First-principles data

r2SCAN+SOC run on L12 PtNi3, (001)-plane biaxial strain: +1.5% finished: net moment = 0.70 μB per atom [measured: unstrained PtNi3 (Cu3Au type (L1_2), ordered, Pm-3m): saturation moment per atom 0.38 μB (annealed, ordered; extrapolated to 0 K)]
PBEsol run on TaV3Si2C2 in P3m1 finished: energy of formation = -0.61 eV per atom
LDA run on tetragonal MgHfGa2 in P4/mmm finished: energy of formation = -0.38 eV per atom
HISS run on orthorhombic NiB in Cmcm (remark: without LO-TO splitting) finished: top optical phonon = 816 cm⁻¹
PBEsol run on tetragonal MgGeN2 in I-42d, 3 GPa finished: calculated smallest direct gap = 2.715 eV [measured: MgGeN2 (Pna21): band gap 4.28 eV (film, optical transmittance)]
HSE06 run on monoclinic Ag2CdSiSSe3 in Cm finished: lowest optical phonon at the zone centre (negative if imaginary) = 36.02 cm⁻¹
LDA run on tetragonal Li2CdSiSe4 in I-4 finished: calculated smallest direct gap = 2.470 eV
HISS run on CdGa2S4 in I-4, on the lattice of CoGa2S4 finished: calculated band gap = 4.09 eV [measured: unstrained CdGa2S4 (I-4): band gap 3.44 eV]
PBEsol run on orthorhombic Cs3AgF4 in Immm finished: mean electron mass = 0.61 electron masses
MACE-MPA-0 (machine-learned potential) run on trigonal Hf3ZrN2S2 in P3m1 finished: volume = 14.7 Å³ per atom
optB88-vdW run on cubic AgCuSb in F-43m finished: density of states within about 0.2 eV of the Fermi level = 0.387 states/eV per atom, mean Fermi velocity = 8.806 10⁵ m/s
r2SCAN run on trigonal HfNbN2 in P-3m1 finished: density = 11.18 g/cm³, mean distance to the nearest neighbour = 2.221 Å, lattice constant a = 3.056 Å, lattice constant c = 11.00 Å, mean distance from the Nb site to its 6 nearest neighbours = 2.230 Å